First-principles data

RuGa2 (Fddd) / r2SCAN / ΔEf: -0.44 eV per atom [measured: formation enthalpy = -123 kJ/mol, or -0.425 eV per atom (give or take 0.017, by direct synthesis calorimetry)]
CuZn2AlTe4 (I-4) / r2SCAN / ΔEf: -0.50 eV per atom
Fe3Co4Ge2 (P-3m1) / r2SCAN / ΔEf: -0.16 eV per atom
Y3Al2 (P42/mnm) / r2SCAN / ΔEf: -0.40 eV per atom [measured: formation enthalpy = -234.4 kJ/mol (Calvet calorimetry)]
Dy2VO5 (Pnma) / r²SCAN+U / ΔEf: -3.51 eV per atom
Sr2GaTaO6 (I4/m) / r2SCAN / ΔEf: -3.05 eV per atom
Ti3AlO (Pm-3m) / r2SCAN / ΔEf: -1.30 eV per atom
SrCa2O3 (P-3m1) / r2SCAN / ΔEf: -3.11 eV per atom
half-Heusler VCoGe / r2SCAN / ΔEf: -0.38 eV per atom
Ag2CdSiO4 (I-4) / r2SCAN / ΔEf: -1.46 eV per atom
Na2In2GeS6 (Cc) / r2SCAN / ΔEf: -0.93 eV per atom
Sc3SeS2 (Immm) / r2SCAN / ΔEf: -2.00 eV per atom
Sc4Ni3Ga (R-3m) / r2SCAN / ΔEf: -0.51 eV per atom
HfAl (P4/mmm) / r2SCAN / ΔEf: -0.39 eV per atom [measured: HfAl (Cmcm): formation enthalpy = -0.4135 eV/atom (direct synthesis calorimetry)]
Ta3AlC (Pm-3m) / r2SCAN / ΔEf: -0.14 eV per atom
Sr2GeS4 (P21) / r2SCAN / ΔEf: -1.64 eV per atom
KTaO3 (Pm-3m) / HSE06 / ΔEf: -2.74 eV per atom [measured: formation enthalpy = -1408 kJ/mol, or -2.919 eV/atom (perovskite, powder, calorimetry)]
Ca2IrO5 (Pnma) / r2SCAN / ΔEf: -2.03 eV per atom
Mg2HgZnSe4 (I-42m) / HSE06 / ΔEf: -1.00 eV per atom
B1 ScAs / PBEsol / ΔEf: -1.42 eV per atom [measured: formation enthalpy = -65.2 kcal/mol (NaCl structure)]
Nb8TlC4 (C2/m) / r2SCAN / ΔEf: -0.48 eV per atom
1T-HfTe2 (P-3m1) / r²SCAN+rVV10 / ΔEf: -0.98 eV per atom
Ca2Al3O6F (P-1) / r²SCAN+rVV10 / ΔEf: -3.47 eV per atom
TaRu4Ga3 (I4/mmm) / r2SCAN / ΔEf: -0.51 eV per atom
orthorhombic SmAlO3 / PBE0 / ΔEf: -3.46 eV per atom [measured: formation enthalpy = -1790 kJ/mol (perovskite, 298 K)]
Ta5W (C2/m) / r²SCAN+rVV10 / ΔEf: -0.04 eV per atom
MnCoGa (P-3m1) / r2SCAN / ΔEf: -0.23 eV per atom
AcMg9Ag2 (I41/amd) / r2SCAN / ΔEf: -0.16 eV per atom
Cu2MnS3 (Fdd2) / r2SCAN / ΔEf: -0.56 eV per atom
Ca2Pd2Al (C2/c) / r2SCAN / ΔEf: -0.79 eV per atom
LiTlCdSe3 (Cm) / r²SCAN+rVV10 / ΔEf: -0.71 eV per atom
Sr2P2S6 (R-3) / r²SCAN+rVV10 / ΔEf: -1.24 eV per atom